Computed values

cubic Bi12GeO20 (space group I23) by PBE+D3 -> computed band gap 2.4 eV; vs experiment: optical gap 3.0 eV (approximate absorption edge)
HfAu3 (space group Pmmn) by r2SCAN-L -> lattice parameter a 4.859 Å, unit-cell edge length b 6.111 Å, cell length c 4.943 Å
orthorhombic bismuth selenide iodide (space group Pnma) by HSE06 (remark: it relaxed far from the starting structure) -> computed min. direct gap 2.30 eV; vs experiment: BiSeI (Pnma): smallest direct gap 1.39 eV (film, room-temperature photoluminescence peak)
beta-tripotassium hexafluoroaluminate (space group I4/m) by r2SCAN0 -> computed min. direct gap 10.25 eV
cubic SrF2 (space group Fm-3m) by B3LYP -> orientation-averaged shear modulus G 33.6 GPa, polycrystalline elastic modulus E 86.6 GPa, Poisson's ratio of a randomly oriented polycrystal 0.287, elastic stiffness coefficient c11 121 GPa, elastic stiffness coefficient c12 41.3 GPa, elastic stiffness coefficient c13 41.3 GPa; vs experiment: shear modulus 34.6 GPa (fluorite, single crystal), Young's modulus 89.91 GPa (single crystal), Poisson's ratio 0.289 (fluorite, 300 K, Hill average of single-crystal constants, ultrasonic pulse), C11 123.5 GPa (fluorite, single crystal, 300 K, ultrasonic), C12 45 GPa (cubic, single crystal, 298 K)
YAG (Y3Al5O12) (space group Ia-3d) by vdW-DF2 -> orientation-averaged shear modulus G 102 GPa, polycrystalline elastic modulus E 253 GPa, Poisson's ratio of a randomly oriented polycrystal 0.239, elastic stiffness coefficient c11 292 GPa, elastic stiffness coefficient c12 96.3 GPa, elastic stiffness coefficient c13 96.3 GPa; vs experiment: shear modulus 112 GPa (garnet, single crystal, average from measured elastic constants, Brillouin scattering), Young's modulus 300 GPa (ceramic), Poisson's ratio 0.25 (garnet, single crystal, laser rod material), C11 333 GPa (cubic), C12 111 GPa (single crystal, 300 K)
double perovskite Sr2CaWO6 (space group P2_1/c), at the r2SCAN geometry by QSGW -> computed min. direct gap 6.45 eV; vs experiment: band gap 3.51 eV (double perovskite, powder, optical gap quoted from earlier work)
orthorhombic IrGe (space group Pnma) by BEEF-vdW, with its ensemble's spread -> formation energy -0.3 eV per atom; vs experiment: formation enthalpy -66.2 kJ/mol (by direct synthesis calorimetry)
CeB6 (space group Pm-3m) by BLYP -> orientation-averaged shear modulus G 119 GPa, polycrystalline elastic modulus E 285 GPa, Poisson's ratio of a randomly oriented polycrystal 0.202, elastic stiffness coefficient c11 451 GPa, elastic stiffness coefficient c12 13.8 GPa, elastic stiffness coefficient c13 13.8 GPa; vs experiment: C11 473 GPa (CsCl-type), C12 19 GPa (CsCl-type)
demicheleite-(I) (bismuth sulfide iodide) by optB86b-vdW -> computed min. direct gap 1.69 eV; vs experiment: smallest direct gap 1.63 eV (room-temperature photoluminescence peak)
cubic cesium trichlorostannate by PBE+D3 -> lattice parameter a 5.563 Å; vs experiment: a = 5.504 Å (diffraction)
scacchite (manganese dichloride) (space group R-3m) by SCAN -> formation energy -1.6 eV per atom; vs experiment: formation enthalpy -481.3 kJ/mol (298 K)
HoPt2 (space group Fd-3m) by PBEsol -> lattice parameter a 7.567 Å; vs experiment: a = 7.591 Å (powder X-ray diffraction)
rock-salt PbTe (space group Fm-3m) by vdW-DF-cx -> speed of sound for longitudinal waves 3.11 km/s, speed of sound (shear) 1.80 km/s, θ_Debye 172 K; vs experiment: longitudinal speed of sound 2910 m/s (300 K, ultrasonic pulse-echo), transverse speed of sound 1559 m/s, Debye temperature 176.7 K (rock salt, 0 K, from elastic constants, ultrasonic wave velocity)
tetragonal tin tetrafluoride (space group I4/mmm) by r2SCAN+D4 -> cell volume per atom 13 Å3/atom; vs experiment: volume 13.01 Å³/atom (diffraction)
rhombohedral manganese bismuth telluride (space group R-3m) by HSEsol -> computed min. direct gap 1.08 eV; vs experiment: band gap 0.17 eV (single crystal, 30 K, infrared interband onset)
pyrite-type ruthenium disulphide (space group Pa-3), at the r2SCAN geometry by an optimally tuned hybrid with spin-orbit coupling -> computed band gap 1.1 eV; vs experiment: band gap 1.3 eV (indirect)
beta-Bi2Mo2O9 by PBEsol, harmonic, on the crystal relaxed again in that -> NAC-corrected ω_max at Γ 907 cm-1
cubic ammonium chloride (space group P-43m) by HSE06+D3 -> elastic stiffness coefficient c33 48.8 GPa, elastic stiffness coefficient c44 13.7 GPa, elastic stiffness coefficient c66 13.7 GPa
wolframite-type MgWO4 (space group P2/c) by revPBE (remark: the highest of several in any direction) -> ω_LO(q → 0) 875 cm-1
Ti3GeC2 MAX phase by BLYP (remark: without LO-TO splitting) -> highest-frequency Γ mode without LO–TO splitting 628 cm-1; vs experiment: highest zone-centre phonon 664 cm⁻¹ (highest Raman-active mode, A1g, Raman spectroscopy)
trigonal dilithium hexafluorozirconate by r²SCAN -> cell volume per atom 11 Å3/atom; vs experiment: volume 11.09 Å³/atom (diffraction)
rutile stannic oxide (space group P4_2/mnm) by revPBE+D3 -> ε_s 13; vs experiment: static permittivity 14 (cassiterite, natural mineral grains)
cubic boron monoarsenide by vdW-DF3-opt2 -> elastic stiffness coefficient c33 270 GPa, elastic stiffness coefficient c44 146 GPa, elastic stiffness coefficient c66 146 GPa; vs experiment: C44 149 GPa (cubic, single crystal, 298 K)